DFT results

r²SCAN predicts that Ru5NiAl6 [Cmmm, No. 65] has an a of 4.180 Å, a cell length b of 12.54 Å, a c lattice constant of 5.970 Å, a ρ_calc of 7.708 g/cm^3 and a mean nearest-neighbour (NN) spacing of 2.552 Å.
HSE predicts that cubic antiperovskite Ca3GeO [Pm-3m] (at 2 GPa) has an a of 4.676 Å, a ρ_calc of 3.392 g/cm^3, a mean nearest-neighbour (NN) spacing of 2.532 Å, a shortest O nearest-neighbour distance of 2.338 Å, a first-shell O bond distance (max.) of 2.338 Å and a relative volume variation of -2.956 %. When Ca3GeO (Pm-3m) at ambient pressure is measured, a = 4.728 Å (diffraction).
r²SCAN gives Ti3Ga4 [Immm] (+1% uniaxial strain along [100]) an a of 3.101 Å, a cell length b of 4.056 Å, a c lattice constant of 17.59 Å, a ρ_calc of 6.341 g/cm^3, a mean nearest-neighbour (NN) spacing of 2.554 Å and a shortest Ga nearest-neighbour distance of 2.403 Å.
r²SCAN gives Mo16AgAu [C2/m] an a of 10.03 Å, a cell length b of 9.508 Å, a c lattice constant of 6.333 Å, a ρ_calc of 10.68 g/cm^3, a mean nearest-neighbour (NN) spacing of 2.679 Å and a β (conventional cell) of 108.5 deg.
HSE predicts that zinc blende ZnTe has an a of 6.145 Å, a ρ_calc of 5.523 g/cm^3, a mean nearest-neighbour (NN) spacing of 2.661 Å, a shortest Te nearest-neighbour distance of 2.661 Å and a first-shell Te bond distance (max.) of 2.661 Å. Experiment gives it a = 6.101 Å (zincblende, 298 K) and a density of 5.641 g/cm³ (sphalerite type, 298 K, X-ray diffraction).
HSE predicts that NaMg2AlSeS3 [Cm, No. 8] (under biaxial strain of +1% in the (010) plane) has an a of 8.587 Å, a cell length b of 8.479 Å, a c lattice constant of 6.701 Å, a ρ_calc of 2.391 g/cm^3, a mean nearest-neighbour (NN) spacing of 2.382 Å and a shortest Se nearest-neighbour distance of 2.385 Å.
HSE predicts that Pb4SSeTe2 [P4/mmm, No. 123] has an a of 4.469 Å, a c lattice constant of 12.62 Å, a ρ_calc of 7.873 g/cm^3 and a mean nearest-neighbour (NN) spacing of 3.123 Å.
r2SCAN+D3(BJ) predicts that TaW3S5Se3 [Cm, No. 8] (under biaxial strain of -2% in the (100) plane) has an a of 25.86 Å, a cell length b of 3.195 Å, a c lattice constant of 5.533 Å, a ρ_calc of 8.393 g/cm^3, a mean nearest-neighbour (NN) spacing of 2.430 Å and a shortest S nearest-neighbour distance of 2.393 Å.
GGA-PBEsol predicts that Sc3HfCo4 [Pmmm] (no spin) has an a of 3.072 Å, a cell length b of 4.364 Å, a c lattice constant of 8.738 Å, a ρ_calc of 7.782 g/cm^3 and a mean nearest-neighbour (NN) spacing of 2.642 Å.
r²SCAN gives BaAl2ZrO6 [R32, No. 155] (P = 6 GPa) an a of 5.295 Å, a c lattice constant of 12.97 Å, a ρ_calc of 5.989 g/cm^3, a mean nearest-neighbour (NN) spacing of 1.977 Å, a shortest Al nearest-neighbour distance of 1.853 Å and a first-shell Al bond distance (max.) of 1.984 Å.
HSE06+D3 predicts that C5FeO5 [C2/c, No. 15] (P = 6 GPa) has an a of 10.82 Å, a cell length b of 6.213 Å, a c lattice constant of 8.478 Å, a ρ_calc of 2.417 g/cm^3, a mean nearest-neighbour (NN) spacing of 1.198 Å and a shortest Fe nearest-neighbour distance of 1.757 Å. Measurements on C5FeO5 (C2/c) find a = 11.71, b = 6.8, c = 9.28 Å (X-ray diffraction, on the paper's own axes).
r2SCAN+rVV10 predicts that TaCoSe5 [Cmcm] has an a of 3.385 Å, a cell length b of 12.30 Å, a c lattice constant of 14.00 Å, a ρ_calc of 7.236 g/cm^3, a mean nearest-neighbour (NN) spacing of 2.419 Å and a shortest Se nearest-neighbour distance of 2.345 Å.
HSE06+D3 predicts that GeIBr2 [C2/m, No. 12] (P = 3 GPa) has an a of 6.633 Å, a cell length b of 11.04 Å, a c lattice constant of 7.426 Å, a ρ_calc of 4.672 g/cm^3, a mean nearest-neighbour (NN) spacing of 2.328 Å and a shortest Ge nearest-neighbour distance of 2.281 Å.
r²SCAN predicts that HfW4Si3C8 [P3m1, No. 156] has an a of 3.165 Å, a c lattice constant of 22.62 Å, a ρ_calc of 9.260 g/cm^3, a mean nearest-neighbour (NN) spacing of 1.960 Å, a shortest C nearest-neighbour distance of 1.904 Å and a first-shell C bond distance (max.) of 2.211 Å.
r²SCAN gives YSc4GaN6 [P2/m] (+1.5% uniaxial strain along [100]) an a of 5.646 Å, a cell length b of 3.197 Å, a c lattice constant of 7.877 Å, a ρ_calc of 4.935 g/cm^3, a mean nearest-neighbour (NN) spacing of 2.232 Å and a shortest N nearest-neighbour distance of 2.202 Å.
HSE gives SrLu2HfO6 [R-3, No. 148] (under biaxial strain of -2% in the (0001) plane) an a of 5.752 Å, a c lattice constant of 15.23 Å, a ρ_calc of 8.129 g/cm^3, a mean nearest-neighbour (NN) spacing of 2.132 Å, a shortest Sr nearest-neighbour distance of 2.470 Å and a first-shell Sr bond distance (max.) of 2.470 Å.
GGA-PBEsol predicts that Ru4FeAl3 [P4/mmm, No. 123] has an a of 4.176 Å, a c lattice constant of 5.940 Å, a ρ_calc of 8.672 g/cm^3, a mean nearest-neighbour (NN) spacing of 2.555 Å, a shortest Ru nearest-neighbour distance of 2.547 Å and a first-shell Ru bond distance (max.) of 3.024 Å.
PBE+U gives GdMn5P3 [Cmcm] an a of 3.743 Å, a cell length b of 11.92 Å and a c lattice constant of 10.93 Å.
GGA-PBEsol gives Mg4CeNdSi4 [I4/mmm, No. 139] an a of 5.920 Å, a c lattice constant of 11.57 Å, a ρ_calc of 4.047 g/cm^3, a mean nearest-neighbour (NN) spacing of 2.637 Å, a shortest Si nearest-neighbour distance of 2.277 Å and a first-shell Si bond distance (max.) of 2.277 Å.
r²SCAN predicts that Sn4Se3Te [Cmmm, No. 65] (under biaxial strain of -1.2% in the (010) plane) has an a of 8.532 Å, a cell length b of 12.23 Å, a c lattice constant of 4.266 Å, a ρ_calc of 6.260 g/cm^3, a mean nearest-neighbour (NN) spacing of 2.995 Å and a shortest Se nearest-neighbour distance of 2.948 Å.
r²SCAN predicts that Cu2NiSn [P4/mmm] (-4.5% uniaxial strain along [110]) has an a of 3.629 Å, a c lattice constant of 4.012 Å, a ρ_calc of 9.583 g/cm^3, a mean nearest-neighbour (NN) spacing of 2.500 Å, a shortest Ni nearest-neighbour distance of 2.500 Å and a first-shell Ni bond distance (max.) of 2.705 Å.
GGA-PBEsol predicts that CrIr3 [P63/mmc, No. 194] ([0001] axis strained uniaxially by +2.25%) has an a of 5.354 Å, a c lattice constant of 4.363 Å, a ρ_calc of 19.28 g/cm^3, a mean nearest-neighbour (NN) spacing of 2.654 Å, a shortest Cr nearest-neighbour distance of 2.665 Å and a first-shell Cr bond distance (max.) of 2.677 Å.
r²SCAN predicts that barium titanium selenide [P63/mmc, No. 194] has an a of 7.083 Å, a c lattice constant of 6.055 Å, a ρ_calc of 5.328 g/cm^3, a mean nearest-neighbour (NN) spacing of 2.755 Å, a shortest Ba nearest-neighbour distance of 3.542 Å and a first-shell Ba bond distance (max.) of 3.644 Å. When it is measured, a = 7.054, c = 6.033 Å (2H-BaNiO3 type).
r²SCAN predicts that In3As2Sb [Immm, No. 71] (under biaxial strain of +2% in the (001) plane) has an a of 4.113 Å, a cell length b of 5.968 Å, a c lattice constant of 12.35 Å, a ρ_calc of 6.752 g/cm^3, a mean nearest-neighbour (NN) spacing of 2.838 Å and a shortest As nearest-neighbour distance of 2.787 Å.
r2SCAN+D3(BJ) gives Hf2TaS5Te [P3m1, No. 156] an a of 3.579 Å, a c lattice constant of 18.22 Å, a ρ_calc of 6.785 g/cm^3, a mean nearest-neighbour (NN) spacing of 2.551 Å, a shortest S nearest-neighbour distance of 2.491 Å and a first-shell S bond distance (max.) of 2.531 Å.
r²SCAN predicts that Nb4W2CoNi [R-3m, No. 166] (under biaxial strain of +1% in the (0001) plane) has an a of 4.518 Å, a c lattice constant of 21.74 Å, a ρ_calc of 11.11 g/cm^3, a mean nearest-neighbour (NN) spacing of 2.714 Å, a shortest Ni nearest-neighbour distance of 2.737 Å and a first-shell Ni bond distance (max.) of 2.765 Å.
GGA-PBEsol predicts that TmMn2Ge2 [I4/mmm, No. 139] (under biaxial strain of -3% in the (110) plane) has an a of 3.858 Å, a c lattice constant of 10.36 Å, a ρ_calc of 9.140 g/cm^3, a mean nearest-neighbour (NN) spacing of 2.474 Å, a shortest Mn nearest-neighbour distance of 2.359 Å and a first-shell Mn bond distance (max.) of 2.359 Å. Measurements on unstrained TmMn2Ge2 (I4/mmm) find a = 3.954, c = 10.823 Å (polycrystal, 300 K, powder X-ray diffraction).
r²SCAN gives Mg4Sn3 [Immm] (at 1.5 GPa) (remark: doubtful: the k-mesh, or the interpolation on it, may be too coarse) an a of 3.241 Å, a cell length b of 4.296 Å, a c lattice constant of 22.75 Å, a shortest Mg nearest-neighbour distance of 3.054 Å and a first-shell Mg bond distance (max.) of 3.304 Å.
HSE predicts that Pt8SeS7 [P1, No. 1] ([010] axis strained uniaxially by -1.6%) has an a of 6.492 Å, a cell length b of 6.379 Å, a c lattice constant of 6.661 Å, a ρ_calc of 11.22 g/cm^3, a mean nearest-neighbour (NN) spacing of 2.319 Å and a shortest S nearest-neighbour distance of 2.294 Å.
HSE06+D3 gives CO [Pnma] (at 1 GPa) an a of 7.342 Å, a cell length b of 5.423 Å, a c lattice constant of 3.698 Å, a ρ_calc of 1.264 g/cm^3, a mean nearest-neighbour (NN) spacing of 1.131 Å and a shortest O nearest-neighbour distance of 1.131 Å. Experiment gives CO (solid) at ambient pressure a density of 929 kg/m³ (65 K).
HSE predicts that 27H-silicon carbide has an a of 3.073 Å, a c lattice constant of 67.86 Å, a ρ_calc of 3.238 g/cm^3, a mean nearest-neighbour (NN) spacing of 1.882 Å, a shortest Si nearest-neighbour distance of 1.881 Å and a first-shell Si bond distance (max.) of 1.890 Å. Experimentally, it has a = 3.079, c = 67.996 Å (27H). Experimentally, SiC (mixed 4H and 6H, P63mc) has a density of 3.21 g/cm³ (ceramic, sintered with 1.5 wt% C added, about 0.6 wt% O in powder).
HSE predicts that post-perovskite magnesium metagermanate [Cmcm, No. 63] has an a of 2.804 Å, a cell length b of 9.334 Å, a c lattice constant of 6.920 Å, a ρ_calc of 5.315 g/cm^3 and a mean nearest-neighbour (NN) spacing of 1.925 Å. When MgGeO3 (ilmenite, R-3) is measured, the density is 4.97 g/cm³.